trigonal AgBi4Te7 (P-3m1), (0001)-oriented surface by the study of adsorption in HSE06+D4 (starting from r2SCAN+D4's structures) -> E_ads of CO (HSE06+D4) -0.10 eV
orthorhombic MgO3Sn2 (Pnma) by HSEsol -> formation energy from the elements -1.7 eV per atom
tetragonal Ge3TaTi4 (I4/mcm), (001)-oriented surface by DFT-r2SCAN -> surface energy σ 1.9 J/m^2
monoclinic AlNbO4 (C2/m), start: r²SCAN by G0W0@r2SCAN -> lowest direct QP gap from one-shot GW starting from r2SCAN 6.28 eV, difference between the direct and fundamental band gaps (G0W0 from r2SCAN) 0.22 eV
stannite CuGaSe4Zn2 (I-42m) by a calculation of effective masses (r2SCAN on HSE06's structure, without spin-orbit coupling) -> splitting between the spin-up and spin-down conduction band minima 0.00 eV, splitting between the lowest and next conduction bands at the conduction band minimum 1.59 eV, minimum energy spacing between the highest and second-highest valence bands near the band edge 0.00 eV, effective hole mass mh* along the direction of smallest mass 0.76 m_0, hole effective mass in the heaviest direction 0.92 m_0, energy separation between the VBM and the opposite-spin valence band edge 0.00 eV
Ba5Sb2O2 (P4/mmm) by DFT-HSE06 -> calculated smallest direct band-gap energy Eg,dir 0.89 eV
orthorhombic SeSi (Pnma) by DFT-HSE06 -> calculated smallest direct band-gap energy Eg,dir 0.85 eV
trigonal Al2CoF9 (P-3m1) by DFT-r2SCAN -> modulus of rigidity 60 GPa, modulus of elasticity 155 GPa
rhombohedral GeSe (R3m) by DFT-HSE06 -> calculated smallest direct band-gap energy Eg,dir 0.75 eV [observed: GeSe (orthorhombic layered, Pnma): smallest direct gap = 1.21 eV (300 K, photoreflectance)]
cubic CdPo (F-43m) by r2SCAN+rVV10 -> mass density 7.08 g/cm^3, energy relative to competing phases -179 meV atom⁻¹, atomization energy per atom 2.19 eV per atom [observed: density = 7.2 g/cm³ (sphalerite)]
cubic Ga2HgO4 (Fd-3m) by DFT-HSE06 -> calculated E_gap 2.2 eV
Zr4MoC5 (R-3m), interstitial F by DFT-PBEsol -> net spin moment change of the simulation cell after inserting one fluorine atom 0.00 μB
rhombohedral Au6Pd (R-3m), (21-37)-oriented surface by DFT-PBEsol -> surface energy σ 1.2 J/m^2
orthorhombic Al4FeMn (Cmmm) by DFT-r2SCAN -> cell volume per atom 14 Å³/atom
CoIr (I41/amd), (111) surface by DFT-r2SCAN -> electron work function 5.0 eV
Zn8NiSc15O32 (C2/m) by DFT-HSE06 -> formation energy from the elements -3.0 eV per atom
tetragonal Ca3EuO4 (P4/mmm) by r2SCAN+rVV10 -> cell volume per atom 14 Å³/atom
Sc2ZrO (Cmmm) by r2SCAN+rVV10 -> magnetization M 0.0 μB/atom
tetragonal Ca4Ga2N (I4_1/amd), (001)-oriented surface by DFT-r2SCAN -> surface energy σ 0.8 J/m^2
monoclinic InO3Ta (C2/m) by a calculation of effective masses (r2SCAN on HSE06's structure, without spin-orbit coupling) -> splitting between the spin-up and spin-down conduction band minima 0.00 eV, splitting between the lowest and next conduction bands at the conduction band minimum 0.66 eV, minimum energy spacing between the highest and second-highest valence bands near the band edge 0.21 eV, effective hole mass mh* along the direction of smallest mass 1.18 m_0, hole effective mass in the heaviest direction 6.68 m_0, energy separation between the VBM and the opposite-spin valence band edge 0.00 eV
cubic Co3Ga2MnV2 (Pn-3m) by DFT-r2SCAN -> modulus of rigidity 107 GPa, modulus of elasticity 267 GPa
orthorhombic Cu4Si2Sr (Cmmm) by DFT-r2SCAN -> mass density 6.02 g/cm^3, energy relative to competing phases 54 meV atom⁻¹, atomization energy per atom 4.05 eV per atom, N(EF) 0.35 per eV per atom
hexagonal GaMg15 (P-6m2) by DFT-r2SCAN -> mass density 2.05 g/cm^3, energy relative to competing phases 18 meV atom⁻¹, atomization energy per atom 1.79 eV per atom, N(EF) 0.36 per eV per atom
hexagonal CuLa5Pb3 (P6_3/mcm), (11-22)-oriented surface by DFT-r2SCAN -> surface energy σ 0.8 J/m^2